Crystal & Space group & Case & Method & Result & experiment \\
\hline
BN & Fmm2 & - & DFT-LDA & V/N 8.8 Å3/atom & BN (F-43m): volume = 5.91 Å³/atom (diffraction) \\
GaAl2P2As & P3m1 & +3% biaxial strain in the (0001) plane & DFT (PBEsol) & strain along the (0001) plane normal -1.471 % & - \\
platinum & Fm-3m & biaxial ε$_{∥}$ = -3%, (001) plane & DFT-LDA & resistivity–mean free path product in the basal plane 3.463 10⁻¹⁶ Ω m²; (ρλ)_c 3.564 10⁻¹⁶ Ω m² & - \\
Sc$_{2}$InAlN$_{4}$ & Cmmm & - & DFT (PBEsol) & formation energy per atom -1.25 eV per atom & - \\